{"formula": "NiAgCu2", "sg": "I4/mmm", "xc": "EAM (force field)", "cell volume per atom [Å³ per atom]": 13}
{"formula": "rutile HfO2", "xc": "HSE06@PBE", "calculated lowest direct bandgap [eV]": 5.804, "measured": "HfO2 (monoclinic, P21/c): smallest direct gap 5.61 eV (powder, 300 K, diffuse reflectance)"}
{"formula": "wurtzite GaN", "sg": "No. 186", "case": "-0.8% biaxial strain parallel to (11-20)", "xc": "HSE06@PBE", "calculated electronic band gap [eV]": 3.3, "measured": "unstrained GaN (hexagonal, P63mc): band gap 3.44 eV (298 K)"}
{"formula": "Al4As3Sb", "sg": "No. 215", "xc": "PBEsol", "Vickers hardness HV from an empirical formula [GPa]": 5.426, "polycrystalline P-wave velocity [km s⁻¹]": 5.444, "transverse sound velocity vt of the polycrystalline aggregate [km s⁻¹]": 3.051, "Debye temperature ΘD from the average sound velocity [K]": 348.4}